TiVGe (space group I4/mmm), +1% strain applied along the [100] axis
functional: r2SCAN+SOC
calculated E$_{gap}$: 0.00 eV

Y2AsN (space group P4/mmm), at 5 GPa
functional: WC
calculated E$_{gap}$: 0.00 eV

K$_{2}$PbSb$_{2}$ (space group Ibam)
functional: HISS
calculated E$_{gap}$: 0.72 eV

V$_{3}$Mo (space group Cmcm)
functional: HSE06
calculated E$_{gap}$: 0.00 eV

Ag$_{2}$HgSiO$_{4}$ (space group I$\bar{4}$2m)
functional: PBEsol
calculated E$_{gap}$: 0.00 eV

TaW$_{3}$B$_{4}$ (space group Pmm2)
functional: rev-vdW-DF2
calculated E$_{gap}$: 0.00 eV

Y2Sc2Ge2N (space group I4/mmm)
functional: HISS
calculated E$_{gap}$: 0.00 eV

BeZn$_{3}$S$_{4}$ (space group R3m), +2.4% strain applied along the [1$\bar{1}$00] axis
functional: PBE0
calculated E$_{gap}$: 4.40 eV

Rb$_{3}$TeF (space group Pm$\bar{3}$m), (001) in-plane biaxial strain of +2%
functional: HSE06
calculated E$_{gap}$: 2.79 eV

VNb3C2P2 (space group P3m1)
functional: r²SCAN
calculated E$_{gap}$: 0.00 eV

GeSi$_{2}$ (space group Imma), (001) in-plane biaxial strain of -2%
functional: HSEsol
calculated E$_{gap}$: 0.72 eV

K$_{2}$MgCdSb$_{2}$ (space group P$\bar{4}$m2)
functional: r²SCAN
calculated E$_{gap}$: 0.81 eV

cadmium(II) oxide (space group F$\bar{4}$3m), pressurized to 6 GPa
functional: AK13
calculated E$_{gap}$: 0.97 eV
measured: CdO (rock-salt, Fm-3m) at ambient pressure: band gap = 0.8 eV (298 K, indirect)

nitrogen (space group P$\bar{1}$)
functional: mBJ
calculated E$_{gap}$: 9.61 eV
measured: N2 (Pa-3): optical gap = 8.5 eV (film, 6 K, VUV absorption)

KNbO3 (space group Amm2)
functional: HSE06
calculated E$_{gap}$: 3.32 eV

AlLa$_{2}$Y (space group P4/mmm), at the lattice parameters of MgLa$_{2}$Y
functional: HSEsol
calculated E$_{gap}$: 0.00 eV